When a 2D slab of SnGeSe4 in No. 10 (2 monolayers) is calculated with PBE+D3(BJ), the average nearest-neighbor distance ⟨d_NN⟩ is 2.616 Å, the thickness between the outermost atoms is 9.081 Å and the mean interlayer distance is 5.929 Å.
When Si substituting for C in rock-salt NbC in Fm-3m (25% Si) is calculated with r2SCAN, the electronic density of states near the Fermi level (within about 0.4 eV) is 0.425 states/eV per atom.
When the neutral V_Ta defect in TaWSi4 in No. 12 (36-atom cell, μ_i = μ_i(pure element)) is calculated with r2SCAN (remark: doubtful: it includes the strain energy of another functional's geometry), the formation energy E_f is 4.53 eV.
Measurements on bulk AlP (F-43m) find a band gap of 2.52 eV (0 K, indirect). We ran LDA on the (11-20) surface of wurtzite AlP in P63mc (5.8 Å film) and found that its calculated VBM–CBM gap is 1.23 eV.
When a (001)-oriented η-AuSn4 surface in No. 68 (thickness t = 13.0 Å) is calculated with PBEsol (remark: doubtful), the electronic density of states near the Fermi level (within about 0.2 eV) is 0.479 states/eV per atom.
When the As_S defect (next to 3 Ti) in ZrTiS2Se2 in No. 156 (1/8 substitution) is calculated with MACE-MPA-0+D3(BJ) (machine-learned potential), the substitution energy E_sub is 1.82 eV.
In experiments on unstrained RbCl (Fm-3m), the band gap is 8.3 eV. When RbCl in Cmmm (under -1.2% of biaxial strain in the (110) plane) is calculated with PBEsol+D3(BJ), the calculated width of the largest electronic gap close to E_F is 5.106 eV and the calculated HOMO-LUMO gap is 5.106 eV.
When Al3Nb3N8 in No. 174 is calculated with LDA, the volume is 13.6 A^3/atom.
We ran optB86b-vdW on a (010)-oriented TiTaSiGe surface in No. 8 (thickness t = 3.6 Å) and found that its electronic density of states near the Fermi level (within about 0.2 eV) is 1.057 states/eV per atom.
We ran PBE on a neutral H interstitial in Ag5Pb2O6 in P-31m (26-atom cell) and found that its maximum displacement of a host atom from its unrelaxed position is 0.713 Å.
In the lab, Bi2Te3 (R-3m) shows an electron affinity of 5.2 eV. We ran r2SCAN+D4 on a 2D slab of Bi2Te3 in No. 166 (3 monolayers) and found that its conduction band minimum below the vacuum level is 4.35 eV.
When a neutral Se-on-Sb antisite in a sheet of Sb2Se3 (35-atom cell, Se-rich) is calculated with PBEsol, the formation energy E_f is 1.07 eV.
We ran r2SCAN+D3(BJ) on the neutral V_Br defect in FeOCl-type ZrNBr (calculated in a cell of 24 atoms) and found that its average outward displacement of the defect's nearest neighbors is 0.054 Å and its maximum displacement of a host atom from its unrelaxed position is 0.106 Å.
When the (101) surface of ThCr2Si2-type BaRh2As2 in I4/mmm (11.5 Å film) is calculated with PBE, the vacuum work function is 4.02 eV.
When the neutral Al_Cu defect in AgCuAl in No. 44 (calculated in a cell of 27 atoms) is calculated with PBEsol, the electronic density of states near the Fermi level (within about 0.4 eV) is 0.230 states/eV per atom.
We ran r2SCAN+rVV10 on Al2InGaN2As2 in No. 35 and found that its electronic density of states near the Fermi level (within about 0.4 eV) is 0.218 states/eV per atom.
We ran HSEsol on Ba2SnPbS4 in P21 (remark: doubtful: it includes the strain energy of another functional's geometry) and found that its energy of mixing ΔE_mix (reference states: BaSnS2 and BaPbS2, both in space group P21/c) is -6.425 meV atom⁻¹.
When Sc3AlInN5 in No. 8 is calculated with r2SCAN (remark: doubtful: it includes the strain energy of another functional's geometry), the formation energy is -1.52 eV per atom.
In experiments on Ni (Fm-3m), the volume is 10.94 Å³/atom (diffraction). When Ni is calculated with AM05, the volume is 10.3 A^3/atom.
We ran HSE06@PBE on a 2D slab of 1T-PtS2 (4 monolayers) and found that its conduction band minimum below the vacuum level is 4.87 eV.
When ZnTiO3 in No. 33 is calculated with MACE-MPA-0 (machine-learned potential) (remark: without LO-TO splitting), the maximum zone-center phonon frequency (no LO-TO splitting) is 770 cm-1.
We ran vdW-DF-cx on ZrSnGeSiO8 in No. 2 (remark: doubtful: it includes the strain energy of another functional's geometry) and found that its energy of mixing ΔE_mix (reference states: SnGe2SiO8 and Zr2SnSiO8, both in space group P-1) is 1.070 meV atom⁻¹.
We ran PBE on a 2D slab of In2SeS in No. 160 (4 monolayers) (remark: doubtful) and found that its conduction band minimum below the vacuum level is 5.19 eV.
We ran TPSS on ZrCo2 in Fd-3m and found that its electronic density of states near the Fermi level (within about 0.4 eV) is 1.218 states/eV per atom.
When a (010)-oriented RuTiO4 surface in No. 65 (thickness t = 13.3 Å) is calculated with PBE, the average nearest-neighbor distance ⟨d_NN⟩ is 1.920 Å, the slab thickness between the outermost nuclei is 12.65 Å and the shortest interatomic distance d_min is 1.809 Å.
We ran HSE06@PBE on the neutral Sn_Mg defect (site 1 of 3) in Mg4SnSi3N8 in No. 5 (calculated in a cell of 32 atoms) and found that its calculated width of the largest electronic gap close to E_F is 2.099 eV and its calculated HOMO-LUMO gap is 1.665 eV.
When BiAsF10 in P4/m is calculated with PBE+D3, the average electron effective mass is 1.46 m₀.
When AlGaP2 in No. 156 is calculated with PET-OMAD-S (machine-learned potential), the volume is 20.3 A^3/atom.
When Ge4SnSiN8 in I-4 is calculated with PBEsol (remark: doubtful: it includes the strain energy of another functional's geometry), the energy of mixing ΔE_mix (reference states: Ge2SiN4 and Ge2SnN4, both in space group I-42d) is 51.90 meV atom⁻¹.
We ran PBE on the (001) surface of B33 HfNi in Cmcm (6.1 Å film) and found that its average nearest-neighbor distance ⟨d_NN⟩ is 2.572 Å, its slab thickness between the outermost nuclei is 3.911 Å and its shortest interatomic distance d_min is 2.557 Å.
We ran PBEsol on the Ge_In defect (next to 1 As and 3 P) in In2PAs in No. 156 (doped with 5.56% germanium) and found that its calculated HOMO-LUMO gap is 0.000 eV.
When As substituting for Te in PbGeSTe in R3m (14.3% As) is calculated with WC, the calculated width of the largest electronic gap close to E_F is 0.425 eV and the calculated HOMO-LUMO gap is 0.000 eV.